| Formula | Space group | Case | Method | Remark | Highest optical phonon frequency at Γ [cm^-1] | expt. |
|---|---|---|---|---|---|---|
| BaPdTe2 | I-4m2 | - | PBEsol | without LO-TO splitting | 186 | - |
| Ba<sub>2</sub>CuO<sub>2</sub>F | R-3m | biaxial ε<sub>∥</sub> = +1%, (0001) plane | PBEsol | without LO-TO splitting | 641 | - |
| Pt<sub>4</sub>AgTiCu<sub>4</sub> | Pmmm | biaxial ε<sub>∥</sub> = -1.5%, (100) plane | CHGNet 0.3.0 (machine-learned potential) | without LO-TO splitting | 200 | - |
| Ca2TaO4 | I4/mmm | at 2 GPa | HSE06 | without LO-TO splitting | 700 | - |
| CaAgTeI | R-3m | - | r2SCAN+D3(BJ) | without LO-TO splitting | 218 | - |
| CoIr<sub>3</sub>Sb<sub>4</sub>Te<sub>4</sub> | R3 | biaxial ε<sub>∥</sub> = +2.4%, (0001) plane | PET-OMat-S (machine-learned potential) | without LO-TO splitting | 206 | - |
| AgSbF6 | R-3 | at 6 GPa | PET-MAD-S 1.6 (machine-learned potential) | without LO-TO splitting | 656 | - |
| Cd5HgS5Se | P3m1 | - | PET-MAD-S 1.6 (machine-learned potential) | without LO-TO splitting | 296 | - |
| La<sub>2</sub>ScCu | P4mm | - | HSE06 | without LO-TO splitting | 168 | - |
| AgCd<sub>2</sub>AlS<sub>4</sub> | I-42m | - | PET-MAD-S 1.6 (machine-learned potential) | without LO-TO splitting | 427 | - |
| B8 AlAs | - | biaxial ε<sub>∥</sub> = +2.4%, (0001) plane | optB88-vdW | without LO-TO splitting | 385 | unstrained AlAs (zinc blende, F-43m): highest zone-centre phonon 363 cm⁻¹ (Raman) |
| Cs<sub>5</sub>AgCl<sub>4</sub> | I4/mmm | under uniaxial strain of +0.8% in the [001] direction | PBEsol | without LO-TO splitting | 130 | - |
| YInOSe<sub>2</sub> | P4/nmm | - | MACE-MPA-0 (machine-learned potential) | without LO-TO splitting | 452 | - |
| Cd2SiO4 | I-42d | - | MACE-MPA-0 (machine-learned potential) | without LO-TO splitting | 820 | - |
| 3R-CuInO<sub>2</sub> | - | [0001], [1-100] shear strain component = +3.6% | SevenNet-0 (machine-learned potential) | without LO-TO splitting | 642 | unstrained CuInO2 (3-layer polytype, R-3m): highest zone-centre phonon 678 cm⁻¹ (powder, Raman) |
| MnAl<sub>2</sub> | P4/mmm | in the MnGa<sub>2</sub> lattice | PET-OMat-S (machine-learned potential) | without LO-TO splitting | 384 | - |
| Ga3NPSb | P3m1 | at 4 GPa | r2SCAN | without LO-TO splitting | 597 | - |
| Hf<sub>2</sub>Ge | I4/mcm | under uniaxial strain of -1% in the [110] direction | PBEsol | without LO-TO splitting | 259 | - |
| KAu<sub>2</sub>PSe<sub>4</sub> | I222 | - | PBEsol | without LO-TO splitting | 406 | - |
| Sr<sub>2</sub>Bi<sub>2</sub>O<sub>7</sub> | Imma | biaxial ε<sub>∥</sub> = +1%, (010) plane | PBEsol | without LO-TO splitting | 643 | - |
| SrAl<sub>2</sub>S<sub>4</sub> | I422 | biaxial ε<sub>∥</sub> = +0.8%, (110) plane | PBEsol | without LO-TO splitting | 500 | - |
| Pb<sub>5</sub>Se<sub>4</sub>Te | R-3m | biaxial ε<sub>∥</sub> = +1%, (0001) plane | SevenNet-0 (machine-learned potential) | without LO-TO splitting | 135 | - |
| GeTe | Pmn2<sub>1</sub> | - | rVV10 | without LO-TO splitting | 140 | GeTe (R3m): highest zone-centre phonon 123 cm⁻¹ (Raman) |
| NaAg<sub>4</sub>Cl<sub>5</sub> | I4/mmm | - | r2SCAN+D4 | without LO-TO splitting | 203 | - |
| Zr<sub>3</sub>S<sub>3</sub>SeTe<sub>2</sub> | Cm | biaxial ε<sub>∥</sub> = -1.5%, (001) plane | r2SCAN+D3(BJ) | without LO-TO splitting | 343 | - |
| ZnSnTeO<sub>6</sub> | P312 | - | r2SCAN | without LO-TO splitting | 673 | - |
| Sc<sub>5</sub>Co<sub>4</sub>Pd | P4/mmm | - | PET-OMat-S (machine-learned potential) | without LO-TO splitting | 303 | - |
| Mo<sub>2</sub>Sn<sub>3</sub>Ge | Fmm2 | in the Mo<sub>2</sub>Sn<sub>3</sub>Pb lattice | HSE06 | without LO-TO splitting | 219 | - |
| VNi | P2<sub>1</sub>/m | under uniaxial strain of -0.8% in the [010] direction | PBEsol | without LO-TO splitting | 311 | - |
| MgGePAs | I2<sub>1</sub>2<sub>1</sub>2<sub>1</sub> | in the MgSnPAs lattice | PBEsol | without LO-TO splitting | 303 | - |
| ScGaN<sub>2</sub> | Cm | under uniaxial strain of -1% in the [010] direction | PBEsol | without LO-TO splitting | 700 | - |
| AlAsS3Se | P1 | - | PBEsol | without LO-TO splitting | 442 | - |